First-principles data

Fe₅Co₂ [Fmmm, No. 69], ε_biax = +2.4% in the (001) plane, all other strains zero by PBEsol => net magnetic moment 2.30 μB per atom
PbFe2HfO6 [R32], on the lattice of BaFe2HfO6 by revTPSS => net magnetic moment 0.68 μB per atom
Sb₂TiAlO₆ [Pmm2, No. 25] by PBEsol => net magnetic moment 0.07 μB per atom
quaternary Heusler RuFeCoSi by WC => net magnetic moment 1.15 μB per atom [measured: saturation moment per atom = 1.2 μB (5 K, isothermal magnetisation)]
cubic NiO, (110)-plane biaxial strain: -1.6% by LDA (remark: not the ground state) => net magnetic moment 0.00 μB per atom
FeRh₂Ni [P6̄m2, No. 187], same cell size and shape as FeCo₂Ni by PBEsol => net magnetic moment 0.37 μB per atom
CoNi₂Pd [P2/m, No. 10] by r²SCAN => net magnetic moment 0.94 μB per atom
HfVSe4 [Pc] by HSE06 => net magnetic moment 0.17 μB per atom
W₂Mn₃Si [P6₃/mmc, No. 194], -3.6% [0001] uniaxial strain, lateral dimensions fixed by SCAN => net magnetic moment 0.78 μB per atom
Co2NiCu [I4/mmm] by LDA (VWN) => net magnetic moment 0.93 μB per atom
Ni₂OF₂ [P4₂/nmc, No. 137] by r²SCAN => net magnetic moment 0.00 μB per atom
Na₂GdAgI₆ [R3, No. 146] by PBE+U => net magnetic moment 0.70 μB per atom
FeTaS₄ [P6̄m2, No. 187] by LDA => net magnetic moment 0.22 μB per atom
CuCrO2 [C2/m] by LDA => net magnetic moment 0.00 μB per atom
TiMoCo [Amm2] by PBE => net magnetic moment 0.09 μB per atom
WReSe₃Te [P3m1, No. 156] by rSCAN => net magnetic moment 0.15 μB per atom